PtAl2 in I4/mcm; PET-OMat-S (machine-learned potential); elastic constant C44: 21.86 GPa; Poisson's ratio (Hill average): 0.394; longitudinal speed of sound in a polycrystal: 4.629 km/s; transverse speed of sound in a polycrystal: 1.935 km/s; elastic Debye temperature: 256.5 K
Mn3PtCu2Sb3 in P3m1; PET-OMat-S (machine-learned potential); elastic constant C44: 26.96 GPa
Sn3SSeTe in P3m1, trigonal; LDA (remark: doubtful); elastic constant C44: 55.88 GPa; Poisson's ratio (Hill average): 0.262; longitudinal speed of sound in a polycrystal: 4.120 km/s; transverse speed of sound in a polycrystal: 2.341 km/s; elastic Debye temperature: 259.2 K
TaCu in P4/mmm; PET-OMAD-S (machine-learned potential); elastic constant C44: 98.70 GPa; Poisson's ratio (Hill average): 0.338; longitudinal speed of sound in a polycrystal: 4.323 km/s; transverse speed of sound in a polycrystal: 2.138 km/s; elastic Debye temperature: 293.1 K
face-centered cubic Ru; PBE; elastic constant C44: 247.7 GPa; Poisson's ratio (Hill average): 0.243; longitudinal speed of sound in a polycrystal: 6.764 km/s; transverse speed of sound in a polycrystal: 3.943 km/s; elastic Debye temperature: 542.8 K; vs experiment: Ru (hcp, P63/mmc): Poisson's ratio 0.25 (298 K, annealed), longitudinal speed of sound 6530 m/s (293 K), transverse speed of sound 3740 m/s, or 3.74 km/s; Ru (hexagonal, P63/mmc): Debye temperature 600 K
Ge3C5 in P-43m, cubic; PBEsol; elastic constant C44: 217.5 GPa; Poisson's ratio (Hill average): 0.185; Vickers hardness (empirical estimate): 27.15 GPa; longitudinal speed of sound in a polycrystal: 9.070 km/s; transverse speed of sound in a polycrystal: 5.640 km/s; elastic Debye temperature: 853.2 K
HgMg3S3Se in P3m1; PET-OMat-S (machine-learned potential); elastic constant C44: 15.95 GPa; Poisson's ratio (Hill average): 0.348; longitudinal speed of sound in a polycrystal: 4.432 km/s; transverse speed of sound in a polycrystal: 2.141 km/s; elastic Debye temperature: 245.3 K
AuPd6Mg in P4/mmm, tetragonal; PET-OMAD-S (machine-learned potential); elastic constant C44: 76.61 GPa
AgCd in Pm-3m, cubic; PBEsol; elastic constant C44: 58.14 GPa; Poisson's ratio (Hill average): 0.405
ZrO2 in Fm-3m, cubic, in the CeO2 lattice; r2SCAN+rVV10; elastic constant C44: 17.23 GPa; Poisson's ratio (Hill average): 0.278; vs experiment: unstrained ZrO2 (cubic, Fm-3m): C44 60 GPa (single crystal), Poisson's ratio 0.31 (298 K)
Cu in Fm-3m, cubic; PBEsol; elastic constant C44: 91.68 GPa; Poisson's ratio (Hill average): 0.342; longitudinal speed of sound in a polycrystal: 5.139 km/s; transverse speed of sound in a polycrystal: 2.518 km/s; elastic Debye temperature: 373.7 K; vs experiment: C44 75.4 GPa (cubic, single crystal, 298 K), Poisson's ratio 0.33 (fcc, approximate), longitudinal speed of sound 4.56 km/s, transverse speed of sound 2.26 km/s (293 K, isotropic solid), Debye temperature 315 K (3-layer polytype, calorimetric, fitted where Cm = half of 3R)
InScN2 in R-3m, rhombohedral; PET-OMat-S (machine-learned potential); elastic constant C44: 74.48 GPa
AlGa4InP6 in P3m1, trigonal; PET-MAD-S 1.6 (machine-learned potential); elastic constant C44: 36.79 GPa
PbSi5Ge6 in P3m1, trigonal; PET-OMat-S (machine-learned potential); elastic constant C44: 30.93 GPa
ScAgO2 in P3m1, trigonal; PBE (remark: doubtful: the cell is unstable against strain in DFT); elastic constant C44: 6.98 GPa
MgSiN2 in P3m1; PET-OMAD-S (machine-learned potential); elastic constant C44: 64.22 GPa; Poisson's ratio (Hill average): 0.271; longitudinal speed of sound in a polycrystal: 9.387 km/s; transverse speed of sound in a polycrystal: 5.263 km/s; elastic Debye temperature: 786.8 K; vs experiment: MgSiN2 (Pna21): Poisson's ratio 0.237 (ceramic), longitudinal speed of sound 10.33 km/s (polycrystal), transverse speed of sound 5.99 km/s (polycrystal), Debye temperature 900 K (polycrystal, from elastic constants)
CoMo3 in P4/mmm, tetragonal; PET-OMat-S (machine-learned potential); elastic constant C44: 108.3 GPa; Poisson's ratio (Hill average): 0.357; longitudinal speed of sound in a polycrystal: 5.766 km/s; transverse speed of sound in a polycrystal: 2.719 km/s; elastic Debye temperature: 372.2 K
V6CN2 in P312, trigonal; SevenNet-0 (machine-learned potential); elastic constant C44: 89.34 GPa; Poisson's ratio (Hill average): 0.358; longitudinal speed of sound in a polycrystal: 7.431 km/s; transverse speed of sound in a polycrystal: 3.492 km/s; elastic Debye temperature: 532.3 K
AgCo in P6_3/mmc, hexagonal; EAM (force field); elastic constant C44: 42.27 GPa; Poisson's ratio (Hill average): 0.351; longitudinal speed of sound in a polycrystal: 4.716 km/s; transverse speed of sound in a polycrystal: 2.262 km/s; elastic Debye temperature: 312.0 K
Sc2LaS4I in P4/mmm, tetragonal; PET-OMAD-S (machine-learned potential); elastic constant C44: 6.17 GPa; Poisson's ratio (Hill average): 0.382; longitudinal speed of sound in a polycrystal: 4.452 km/s; transverse speed of sound in a polycrystal: 1.946 km/s; elastic Debye temperature: 210.7 K
Ta2GeC in P3m1; SevenNet-l3i5 (machine-learned potential); elastic constant C44: 14.10 GPa; Poisson's ratio (Hill average): 0.414; longitudinal speed of sound in a polycrystal: 3.893 km/s; transverse speed of sound in a polycrystal: 1.487 km/s; elastic Debye temperature: 196.5 K
AlRu2Ti in Fm-3m, cubic, in the TiNi2Al lattice; PBEsol; elastic constant C44: 138.2 GPa; Poisson's ratio (Hill average): 0.327; longitudinal speed of sound in a polycrystal: 7.502 km/s; transverse speed of sound in a polycrystal: 3.801 km/s; elastic Debye temperature: 548.4 K
fcc Pd; LDA; elastic constant C44: 86.35 GPa; vs experiment: C44 71.6 GPa (single crystal, 298 K)
TiZrSr3O7 in I4mm, tetragonal; rigid-ion Morse (force field); elastic constant C44: 52.98 GPa; Poisson's ratio (Hill average): 0.275; longitudinal speed of sound in a polycrystal: 6.821 km/s; transverse speed of sound in a polycrystal: 3.801 km/s; elastic Debye temperature: 518.9 K
TaLi2AsO6 in R3, rhombohedral; MACE-MPA-0 (machine-learned potential); elastic constant C44: 127.5 GPa; Poisson's ratio (Hill average): 0.201; longitudinal speed of sound in a polycrystal: 6.939 km/s; transverse speed of sound in a polycrystal: 4.247 km/s; elastic Debye temperature: 649.0 K
In2AlP3 in P3m1, on the lattice of In2AlAs3; PET-OMAD-S+D3(BJ) (machine-learned potential); elastic constant C44: 29.49 GPa; Poisson's ratio (Hill average): 0.212; longitudinal speed of sound in a polycrystal: 4.882 km/s; transverse speed of sound in a polycrystal: 2.950 km/s; elastic Debye temperature: 329.5 K
In4PAs3 in I-42m, tetragonal; PBE; elastic constant C44: 35.16 GPa; Poisson's ratio (Hill average): 0.278; Vickers hardness (empirical estimate): 4.009 GPa; longitudinal speed of sound in a polycrystal: 4.096 km/s; transverse speed of sound in a polycrystal: 2.270 km/s; elastic Debye temperature: 245.6 K
NbP in P6_3/mmc, hexagonal; PET-OMAD-S (machine-learned potential); elastic constant C44: 196.4 GPa; Poisson's ratio (Hill average): 0.256; longitudinal speed of sound in a polycrystal: 6.934 km/s; transverse speed of sound in a polycrystal: 3.973 km/s; elastic Debye temperature: 526.3 K
Ga3NAs2 in P3m1; MACE-MPA-0 (machine-learned potential); elastic constant C44: 29.72 GPa; Poisson's ratio (Hill average): 0.340; Vickers hardness (empirical estimate): 3.854 GPa; longitudinal speed of sound in a polycrystal: 4.466 km/s; transverse speed of sound in a polycrystal: 2.198 km/s; elastic Debye temperature: 272.8 K
face-centered cubic Au; optB86b-vdW; elastic constant C44: 32.01 GPa; Poisson's ratio (Hill average): 0.436; longitudinal speed of sound in a polycrystal: 3.168 km/s; transverse speed of sound in a polycrystal: 1.069 km/s; elastic Debye temperature: 139.5 K; vs experiment: C44 41.5 GPa (fcc, single crystal, 298 K), Poisson's ratio 0.42 (fcc, as drawn), longitudinal speed of sound 3240 m/s (293 K, hard-drawn), transverse speed of sound 1200 m/s (293 K, hard-drawn), Debye temperature 170 K (fcc)
HfNiSi in F-43m; r²SCAN; elastic constant C44: 98.38 GPa; Poisson's ratio (Hill average): 0.254; longitudinal speed of sound in a polycrystal: 5.667 km/s; transverse speed of sound in a polycrystal: 3.253 km/s; elastic Debye temperature: 429.0 K
Mg4CGe in P4/mmm, tetragonal; PBE (remark: doubtful: the cell is unstable against strain in DFT); elastic constant C44: 5.15 GPa; Poisson's ratio (Hill average): 0.326